DFT results

LaO3Y (No. 74) was studied in MACE-MPA-0 (machine-learned potential), where its formation enthalpy equals -3.59 eV/atom.
Within AM05, CNTiZr (No. 160) (-2.4% [1-100] uniaxial strain) is found to have a theoretical Eg of 0.00 eV.
Mo6Nb (No. 166) was studied in MACE-MPA-0 (machine-learned potential), where its atomic volume equals 16.0 Å³/atom.
Within DD-PBE0, F3SrTl (No. 221) is found to have a theoretical Eg of 7.70 eV.
Within MS-PBEl, Al5GaPd3Ru3 (No. 35) is found to have a theoretical Eg of 0.00 eV.
Within LDA, Ag2CoSc3 (No. 65) ((001) in-plane biaxial strain of +1.2%) is found to have an atomic volume of 17.2 Å³/atom.
In2STe2 (No. 10) was studied in rev-vdW-DF2, where its formation enthalpy equals -0.34 eV/atom.
Within WC, Ag2Cu3Rh (No. 156) is found to have an average DOS within approximately ±0.2 eV of the Fermi level of 0.643 states/eV per atom.
Within HSE06, S4WZn (No. 15) is found to have a theoretical Eg^dir of 0.469 eV.
Au2K2Se4Ti (No. 21) was studied in rSCAN, where its atomic volume equals 27.1 Å³/atom.
BaCs2Te4Zn2 (No. 12) was studied in BEEF-vdW, where its elastic Debye temperature θD equals 133.9 K.
MnNi2Al3 (P4/mmm) was studied in PBEsol+SOC, where its magnetic moment equals 0.00 μB per atom.
Within HSE06, DyOSn (No. 129) (remark: not the ground state) is found to have a magnetic moment of 1.68 μB per atom.
Ta4Ru2NiPdSn4 (I-4) was studied in r²SCAN, where its electron effective mass m* equals 0.65 m0.
S2SeSn5Te2 (No. 107) (in the Ge5S2SeTe2 lattice) was studied in r²SCAN, where its nearest-neighbor distance averaged over all atoms equals 2.810 angstrom and its first-shell ⟨d⟩ at the Sn site equals 2.879 angstrom.
BaO6Pb2Ti (No. 99) was studied in HSEsol, where its theoretical Eg^dir equals 2.139 eV.
kesterite Cu2GeS4Zn (-3% [110] uniaxial strain) was studied in r²SCAN, where its unit cell dimension c equals 10.71 angstrom, its volumetric mass density equals 4.466 g/cc, its nearest-neighbor distance averaged over all atoms equals 2.264 angstrom, its minimum first-shell distance around Cu equals 2.273 angstrom, its maximum distance from Cu to its first-shell neighbors equals 2.294 angstrom and its mean lateral strain ε_lat equals 0.886 %. Experiment gives unstrained Cu2GeS4Zn (I-4) a = 5.343, c = 10.511 Å (295 K, neutron powder Rietveld refinement). Experiment gives unstrained Cu2GeS4Zn (orthorhombic, Pmn21) a density of 4.37 g/cm³.
CuPtSr2 (No. 194) ((0001) in-plane biaxial strain of +3%) was studied in r2SCAN+SOC, where its atomic volume equals 33.6 Å³/atom.
Ag5Cu5Sn2 (No. 47) was studied in PBEsol, where its theoretical Eg equals 0.00 eV.
Hg3PbTe4 (No. 160) was studied in HSE06, where its formation enthalpy equals -0.26 eV/atom.
Within PBEsol, AsCu3Te4 (No. 6) is found to have an atomic volume of 26.0 Å³/atom.
Within LDA, AuCu4U (No. 216) (+2.4% [001] uniaxial strain, lateral dimensions fixed) (remark: not the ground state) is found to have a magnetic moment of 0.21 μB per atom.
HfNTi2 (No. 65) was studied in r2SCAN+rVV10, where its theoretical Eg equals 0.00 eV.
Within PET-MAD-S 1.6+D3(BJ) (machine-learned potential), HfS3 (Cmcm) (-1% biaxial strain in the (010) plane) is found to have an atomic volume of 20.4 Å³/atom.
Within PET-OMAD-S (machine-learned potential), Al4NP2Sb (No. 1) is found to have a bulk modulus K of 72 GPa.
Within PET-OMAD-S (machine-learned potential), Al2As4In5N3 (No. 160) is found to have a bulk modulus K of 77 GPa.
Ba2O9PbZr3 (No. 5) ((100) in-plane biaxial strain of +1.2%) was studied in PBEsol, where its electron effective mass m* equals 0.64 m0.
Within SOGGA11, Co3Pd2 (R-3m) (spins ferromagnetic) is found to have an average DOS within approximately ±0.4 eV of the Fermi level of 1.156 states/eV per atom, a spin polarisation near the Fermi level of -62.61 % and a maximum atom-resolved spin moment of 1.866 μ_B.
Mg3CdHf4Au6 (Pm) was studied in r²SCAN, where its volumetric mass density equals 12.26 g/cc, its nearest-neighbor distance averaged over all atoms equals 2.758 angstrom, its unit-cell edge length a equals 7.999 angstrom, its lattice parameter b equals 4.611 angstrom, its unit cell dimension c equals 8.093 angstrom and its angle β between the conventional lattice vectors a and c equals 109.2 °.
BaCdO2 (No. 123) was studied in r²SCAN, where its elastic Debye temperature θD equals 320.3 K.
Within r²SCAN, CuCdGaS3 (Cc) (P1 order with 71% unlike pairs) is found to have an energy relative to the Cm ordering of 1.674 meV per atom.
Within vdW-DF2, TiPt7 (I4/mmm) (+1% biaxial strain in the (001) plane) is found to have a theoretical Eg of 0.00 eV.